Calculated properties

In experiments on PbNb2O6 (R3m), the volume is 13.62 Å³/atom (diffraction). r²SCAN predicts that PbNb2O6 (Pmma) has an atomic volume of 14.3 A^3/atom. vdW-DF-C09 predicts that Mo3VS2Se6 (Pm) (-1.2% biaxial strain in the (001) plane) has a D(E) averaged from about 0.4 eV below to about 0.4 eV above EF of 0.303 states/eV per atom. GGA-PBEsol gives AuBe5-type UNi₅ (+4.5% biaxial strain in (111), no Poisson relaxation) a lowest zone-center optical phonon frequency (negative if imaginary) of 78.07 cm-1. GGA-PBEsol gives rhombohedral Ge2 S1 Te1 (R3m) (-0.75% equibiaxial strain in (0001)) an atomic volume of 22.2 A^3/atom. HSE06 gives rhombohedral La1 Y4 (R3̄m) a computed E_gap of 0.00 eV. r²SCAN+rVV10 predicts that tetragonal Ge4 La2 Pt3 Rh1 (P4̄m2) (lattice parameters set to La₂RhPt₃Si₄ values) (remark: doubtful) has a D(E) averaged from about 0.2 eV below to about 0.2 eV above EF of 0.532 states/eV per atom. GGA-PBEsol predicts that monoclinic Cd2 Cu4 Ge2 S1 Se1 Te6 (Cm) (+1.5% equibiaxial strain in (001)) has a maximum first-shell Se–neighbour separation r_max of 2.659 Å and a perpendicular strain ε⊥ along the (001) normal of -1.303 %. Measurements on SrB2O4 (Pbcn) find a volume of 12.26 Å³/atom (293 K, diffraction). MACE-MPA-0 (machine-learned potential) gives orthorhombic SrB₂O₄ (strontium metaborate) (Cccm) an atomic volume of 11.1 A^3/atom. r²SCAN+D3(BJ) predicts that trigonal Se2 Sn1 Te2 Zr1 (P3̄m1) (lattice parameters set to ZrPtSe₂Te₂ values) has a computed E_gap of 0.00 eV. GGA-PBEsol predicts that monoclinic Ag3 Al5 Ir1 Ru1 (Cm) (lattice parameters set to RuIrCu₃Al₅ values) has a D(E) averaged from about 0.2 eV below to about 0.2 eV above EF of 0.282 states/eV per atom. GGA-PBEsol gives trigonal Al2 C1 N1 Ta4 (P3̄1m) a D(E) averaged from about 0.4 eV below to about 0.4 eV above EF of 0.377 states/eV per atom and a ΔE vs. P3̄m1 order of 1.758 meV atom⁻¹. LDA predicts that tetragonal YNi₂B₂C (yttrium nickel borocarbide) (I4/mmm) ([001], [100] shear strain component = +1.5%) has a D(E) averaged from about 0.2 eV below to about 0.2 eV above EF of 0.455 states/eV per atom, a strain energy per atom of 0.486 meV atom⁻¹ and a tangential stress of 1.007 GPa. HSE06 predicts that trigonal Al1 As3 In3 N1 (P3m1) (+2.4% equibiaxial strain in (0001)) has a strain energy per atom of 12.10 meV atom⁻¹ and a mean in-plane normal stress in the tension-positive convention of 3.266 GPa. HSE06 gives PbNi2Br6 (P-31m) an orientationally averaged effective hole mass (harmonic average) of 2.682 mₑ and a maximum atom-resolved spin moment of 1.649 μ_B. GGA-PBEsol predicts that MgAu2SiS4 (I-42m) has a me* of 0.12 mₑ. rVV10 predicts that trigonal Nb1 S8 Sn1 Ti2 (P3m1) has a computed E_gap of 0.00 eV.